{"formula": "Heusler TiNi2Ga", "sg": "Fm-3m", "case": "on the lattice of TiNi2Al", "xc": "DFT-PBEsol", "density of states within about 0.2 eV of the Fermi level [states/eV per atom]": 0.835, "mean Fermi velocity [10⁵ m/s]": 2.862, "largest spin moment on one atom [μB]": 0.000}
{"formula": "Co3Ge2Nb3Si", "sg": "P-62m, hexagonal", "xc": "DFT-r2SCAN", "net moment [μB per atom]": 0.27}
{"formula": "zincblende ClCu", "xc": "GFN1-xTB (tight binding)", "volume [Å³ per atom]": 20.9, "expt.": "volume 19.90 Å³/atom (diffraction)"}
{"formula": "CdMg3O6Zn2", "sg": "Cm, monoclinic", "case": "+2% biaxial strain in the (001) plane", "xc": "SevenNet-0 (machine-learned potential)", "volume [Å³ per atom]": 13.2}
{"formula": "NbRu4TaTi2", "sg": "P4/mmm, tetragonal", "case": "-1% uniaxial strain along [110]", "xc": "PET-OMAD-S (machine-learned potential)", "energy relative to the unstrained cell [meV/atom]": 0.869, "uniaxial stress, positive in tension [GPa]": -1.856}
{"formula": "Co2Ge2Y", "sg": "I4/mmm, tetragonal", "xc": "MS2", "density of states within about 0.2 eV of the Fermi level [states/eV per atom]": 0.351}
{"formula": "C5Ca4Fe2Ni", "sg": "C2/m, monoclinic", "xc": "DFT-PBE", "lattice constant a [Å]": 11.20, "lattice constant b [Å]": 3.683, "lattice constant c [Å]": 10.06, "β of the conventional cell [°]": 112.1}
{"formula": "Ga4Se3S", "sg": "P3m1", "xc": "PBE+D3(BJ)", "theoretical band gap [eV]": 0.92}